We ran r2SCAN on K$_{2}$GeH$_{6}$ [Fm$\bar{3}$m] and found that its m$_{h}$* (harmonic average over directions) is 0.937 m0.
When Au$_{5}$Al [P4/mmm] is calculated with LDA, the cell volume per atom is 16.3 Å³/atom.
When LaGd2Pb9 [P-3m1] is calculated with SevenNet-l3i5 (machine-learned potential), the enthalpy of formation is -0.37 eV/atom.
We ran r2SCAN on KNaAu$_{2}$Te$_{2}$ [Amm2] and found that its D$_{calc}$ is 5.925 g/cc, its average nearest-neighbor distance is 2.811 Å, its a is 7.106 Å, its b is 6.605 Å, its c lattice constant is 8.494 Å and its average Te-site bond length (2 nearest neighbors) is 2.601 Å.
We ran PBEsol on InAl$_{2}$PAs$_{2}$ [I$\bar{4}$m2] and found that its m$_{h}$* (harmonic average over directions) is 0.202 m0, its Voigt–Reuss–Hill shear modulus is 35.71 GPa, its E$_{VRH}$ is 91.73 GPa, its C$_{11}$ is 127.3 GPa and its C$_{12}$ is 32.35 GPa.
When Sr2Au2PAs [P-6m2] is calculated with rSCAN (remark: doubtful: it includes the strain energy of another functional's geometry), the enthalpy of formation is -1.03 eV/atom.
We ran LDA on Lu$_{2}$TeSeH$_{2}$ [P$\bar{6}$m2] (superlattice period 1 + 1) and found that its electron band mass is 0.22 m0.
When ScMo$_{2}$B$_{6}$ [P6/mmm] is calculated with r2SCAN, the enthalpy of formation is -0.59 eV/atom.
Measurements on NiTiO3 (R-3) find an ordered moment of 2.25 μB (for Ni). We ran optB88-vdW on ilmenite NiTiO3 [R-3] (remark: not the ground state) and found that its highest spin moment of any atom is 1.518 μB.
When InAl$_{4}$NAs$_{4}$ [Imm2] is calculated with PBEsol, the m$_{h}$* (harmonic average over directions) is 0.196 m0, the Voigt–Reuss–Hill shear modulus is 39.15 GPa, the E$_{VRH}$ is 101.0 GPa, the Poisson's ratio (Hill) is 0.290 and the estimated Vickers hardness (empirical correlation) is 5.912 GPa.
When NaLiTe [P4/nmm] is calculated with PET-OMAD-S (machine-learned potential), the bulk modulus B$_{0}$ is 24 GPa.
We ran LAK on CuInS$_{2}$ [R3m] (remark: doubtful: it includes the strain energy of another functional's geometry) and found that its structural energy difference relative to the I$\bar{4}$2d form is 81.80 meV per atom.
We ran HSE06 on MgHg$_{2}$Zn$_{3}$Te$_{6}$ [P3m1] (uniaxial [0001] strain of -1.2%) and found that its theoretical energy band gap is 1.19 eV.
We ran HSE06 on YAg4In [F-43m] (remark: doubtful: the average over energy may be far from the value at the Fermi level itself, and can even change the other way) and found that its near-Fermi-level density of states (DOS, window half-width ≈ 0.2 eV) is 0.104 states/eV per atom.
When Ag$_{2}$Hg$_{2}$P$_{2}$Se$_{5}$S$_{3}$ [P1] is calculated with PET-OMAD-S+D3(BJ) (machine-learned potential), the enthalpy of formation is -0.17 eV/atom.
We ran PBEsol on InScO$_{3}$ [Imma] and found that its theoretical minimum direct band gap is 1.411 eV.